Computed values

formula & symmetry & system & theory & remark & result & measured \\
\hline
La$_2$PtZn$_3$Ga$_4$ & P-4m2, No. 115 & neutral zinc on the lanthanum site, periodic cell with 30 atoms & DFT (PBEsol) & - & density of states N(E) averaged over approximately E$_F$ ± 0.4 eV 0.425 states/eV per atom & - \\
Ti2AlC & R3m & V substituting for Ti (site 1 of 2), 1 in 14 & HSE06 hybrid DFT & - & density of states N(E) averaged over approximately E$_F$ ± 0.4 eV 0.294 states/eV per atom & - \\
Pb2Se3 & C2/m & - & rev-vdW-DF2 & - & calculated band gap E$_g$ 0.00 eV & - \\
Ag2BiO3 & Pnn2 & Hg substituting for Ag (3-fold site), 1 in 8 & HSE06 hybrid DFT & doubtful: a missing or small moment may come from starting with too little spin, or none & calculated maximum bandgap in the neighbourhood of the Fermi energy 0.834 eV; calculated HOMO-LUMO gap 0.000 eV & Ag2BiO3 (Pnn2): optical gap 1.25 eV (roughly, at an unstated temperature, by spectroscopic ellipsometry, on a polycrystal) \\
CsHgBrI$_2$ & P2$_1$/m, No. 11 & - & PET-OMAD-S (machine-learned potential) & - & E$_f$ -1.02 eV per atom & - \\
MgCdZn$_2$Te$_4$ & R3m, No. 160 & neutral tellurium vacancy (next to 3 Mg and 1 Zn), 32-atom supercell, elemental reference states & DFT-LDA & doubtful: it includes the strain energy of another functional's geometry & formation energy E$_f$ 3.72 eV & - \\
Y$_3$AlN & Pm-3m, No. 221 & - & r2SCAN meta-GGA & - & optical reflectivity at a wavelength of 589 nm 55.09 %; refractive index at a wavelength of 589 nm 3.466; imaginary part of the refractive index at 589 nm 3.305; refractive index at a wavelength of 193 nm 1.155; imaginary part of the refractive index at 193 nm 1.629 & - \\
Ta4Te5Se & Pm & - & DFT (PBEsol) & - & volume 22.8 Å³/atom & - \\
Hf2RuSi2 & C2/m & (010) surface, 8.0 Å film & HSE06 hybrid DFT & - & E$_{vac}$ − E$_F$ 4.41 eV & - \\
BaMg$_2$AgSi & I4mm, No. 107 & neutral silicon on the magnesium site, 25-atom supercell, elemental reference states & DFT (PBEsol) & - & formation energy E$_f$ 0.15 eV & - \\
Mg$_5$Pt$_3$ & P-1, No. 2 & - & DFT (PBEsol) & - & unit-cell edge length a 5.374 angstrom; b-axis lattice constant 7.516 angstrom; unit-cell parameter c 7.690 angstrom & - \\
RbCl (rubidium chloride) & R3m, No. 160 & cesium substitutional on rubidium (site 1 of 2), 1 in every 14 substituted & HSE06 hybrid DFT & - & calculated maximum bandgap in the neighbourhood of the Fermi energy 6.074 eV; calculated HOMO-LUMO gap 6.074 eV & undoped RbCl (NaCl type, Fm-3m): band gap 8.2 eV \\
Y$_3$Au$_5$ & P-62m, No. 189 & (10-10)-oriented surface, film 18.9 angstroms in thickness & r2SCAN meta-GGA & - & density of states N(E) averaged over approximately E$_F$ ± 0.2 eV 0.658 states/eV per atom & - \\
TaMoCo$_5$Al & Amm2, No. 38 & neutral cobalt on the molybdenum site, 32-atom supercell, elemental reference states & HSE06 hybrid DFT & doubtful: it includes the strain energy of another functional's geometry & formation energy E$_f$ -9.47 eV & - \\
Mn$_2$Fe$_2$CoNi$_{11}$ & Pmmm, No. 47 & copper substitutional on iron, 1 in every 4 substituted & DFT (PBEsol) & - & density of states N(E) averaged over approximately E$_F$ ± 0.4 eV 1.046 states/eV per atom; DOS spin polarization near E$_F$ -13.43 %; total spin moment per cell 36.56 Bohr magnetons; maximum site-projected spin moment 3.039 Bohr magnetons & - \\
K2NaBP2 & C2/m & Sr substituting for K (6-fold site), 1 in 12 & DFT-LDA & doubtful & total spin moment per cell 0.419 Bohr magnetons; maximum site-projected spin moment 0.039 Bohr magnetons & - \\